First-principles data

formula, symmetry, system, theory, result, experiment
half-Heusler TiCoSb, F-43m, +1.2% biaxial strain in the (001) plane, WC, volume per atom 16.9 Å3/atom, -
B2 RuTi, "Pm3̄m, cubic", -, PBE+SOC, DOS within ~0.2 eV of EF 0.253 states/eV per atom; mean Fermi speed 7.309 10⁵ m/s, -
TaTiW₂, "Pmmm, orthorhombic", -, DFT (PBEsol), transverse acoustic velocity vT in polycrystalline form 2.106 km/s; Debye temperature derived from elastic moduli 280.1 K, -
δ′-niobium mononitride, -, -1% biaxial strain in the (0001) plane, DFT (PBEsol), "DOS within ~0.2 eV of EF 0.190 states/eV per atom; mean Fermi speed 4.668 10⁵ m/s; free-carrier plasma energy averaged over all directions 3.373 eV; ħω_p,ab 3.162 eV; c-axis Drude plasma frequency 3.760 eV; direction-averaged ρλ 21.71 10⁻¹⁶ Ω m²", "NbN (Fm-3m): plasma energy = 9.15 eV (film, Drude-Lorentz fit to a published dielectric function), plasma energy = 7.17 eV (film, 295 K, Drude-Lorentz fit to published optical spectra)"
ordered Ga₀.₇₅Al₀.₂₅P, "P4̄m2, tetragonal", -, HSE06@PBE, theoretical energy gap 2.24 eV, -
LiPt₇, "Fm3̄m, cubic", -, DFT (PBE), volume per atom 15.1 Å3/atom, volume = 14.41 Å³/atom (diffraction)
AlGa₂N₃, "P3m1, trigonal", +3% biaxial strain in the (0001) plane, DFT (PBEsol), second-order elastic constant C13 65.64 GPa; second-order elastic constant C33 355.8 GPa; second-order elastic constant C44 96.96 GPa; energy difference ΔE with respect to the unstrained lattice 25.97 meV per atom; half-trace of the in-plane stress tensor (compression negative) 12.32 GPa; polycrystalline Poisson's ratio ν (Hill average) 0.223, -
2H-LiNbS₂, -, -, DFT (PBEsol), second-order elastic constant C33 135.8 GPa; second-order elastic constant C44 53.86 GPa; polycrystalline Poisson's ratio ν (Hill average) 0.212; longitudinal wave velocity of the polycrystalline aggregate 6.232 km/s; transverse acoustic velocity vT in polycrystalline form 3.768 km/s; Debye temperature derived from elastic moduli 499.0 K, -